First-principles data

- LaTeI (Pnma): r2SCAN+rVV10 enthalpy of formation -1.76 eV/atom
- ordered In₀.₅Al₀.₅As (Pna2₁): HSE computed E_g 1.67 eV
- Zr₅CoRhIn (P4/mmm): r²SCAN D_calc 7.69 g cm⁻³, energy above the convex hull of competing phases 80 meV atom⁻¹, cohesive energy 5.48 eV/atom, N(E_F) 0.81 per eV per atom
- PdZrTe (P4/nmm), (001) facet, slab: large: r²SCAN DFT-r2SCAN CO adsorption energy -0.75 eV
- Ag₂SiS₃ (C2/m): HSE computed minimum direct energy gap 2.84 eV, computed band gap with SOC 2.46 eV
- GaTh2Hf3N3 (Cmcm), (130) surface: r²SCAN workfunction 3.06 eV
- Pd₄Si (Cmmm), (110) facet: r²SCAN surface energy γ 1.47 J m⁻²
- KV₂Mo₂O₈(AsO₄) (P-1): r2SCAN+rVV10 D_calc 3.74 g cm⁻³, energy above the convex hull of competing phases 57 meV atom⁻¹, cohesive energy 5.52 eV/atom
- AgAlSeS (Pna2₁), Be dopant on an Al site (Be_Al): r2SCAN+rVV10, against HSE06's band edges dopant acceptor ionization energy E_A − E_V 0.48 eV, min(E_T − E_V, E_C − E_T) for the deepest defect level 0.48 eV
- Ta₂FeNiGe₂ (Pmn2₁), (120) facet, slab: large: the study of adsorption in BEEF-vdW (on RPBE's structures) σ_BEEF-vdW(ΔE_ads(H)) 0.06 eV
- Al₂Se₃ (Cc): r2SCAN, without spin-orbit coupling, at 300 K electron DOS mass 0.25 m_e, density of states effective mass of holes m_dh 3.04 m_e
- Li2BaSrP2 (Pnnm), (010) surface: r²SCAN E_vac − E_VBM 3.13 eV
- Sc₂Zr₃N₅ (I4/mmm), slab: large: r²SCAN H adsorption energy (r2SCAN) -0.24 eV
- SrPbCdF₆ (P-3m1): r2SCAN+rVV10 atomic volume 15.3 Å^3/atom
- wurtzite-derived Zn₃MoN₄: r²SCAN atomic volume 12.1 Å^3/atom [experimental value: volume = 12.33 Å³/atom (295 K, diffraction)]
- Sc2Ru3RhAl4 (P3m1): r²SCAN enthalpy of formation -0.53 eV/atom